Computed values

We ran r2SCAN+rVV10 on a H2Si2C2O(0001) slab (space group P-3m1, No. 164) and found that its ionisation energy is 4.4 eV. We ran DD-RSH-CAM on orthorhombic RbClO4 and found that its theoretical DD-RSH-CAM band gap is 11.59 eV. When a TiVAl2(100) slab (space group I4/mmm, No. 139) is calculated with GGA-PBEsol, the surface energy per unit area is 1.9 J m⁻². We ran r²SCAN on BaZr4N5 (space group C2/m, No. 12) and found that its K0 is 102 GPa. We ran r2SCAN+rVV10 on the (100) surface of IrSbTe (space group P213) and found that its ionisation energy is 5.0 eV. We ran r²SCAN on MoAs2Se (space group P-1) and found that its net magnetic moment μ is 0.0 Bohr magnetons per atom. When Li4Sr3Si2N6 (space group C2/m, No. 12) is calculated with an estimate of Ce³⁺'s light (PBEsol ΔSCF and a learned potential's force constants, scaled to measurement), the estimated Ce³⁺ 5d–4f photoluminescence (PL) energy is 2.14 eV. We ran r²SCAN on LiAlC (space group P6_3mc, No. 186) and found that its formation enthalpy is -0.1 eV per atom. When RbCa7W7ReO32 (space group P2) is calculated with r2SCANh, the mass density is 6.07 g cm⁻³. We ran r2SCAN+rVV10 on a Va_Te^{×} center in ordered Cd0.25Zn0.75Te (space group P-43m, No. 215) (Te-rich) and found that its defect formation enthalpy ΔHf is 3.0 eV. We ran revTPSS on Zr3O (space group P6_222, No. 180) and found that its mass density is 6.78 g cm⁻³ and its DOS at the Fermi level is 0.64 per eV per atom. When ZnBeO2 (space group I-42d) is calculated with G0W0@r2SCAN (with r2SCAN's spin-orbit coupling added), the theoretical energy of the minimum direct gap above Eg in G₀W₀ with SO coupling is 0.00 eV.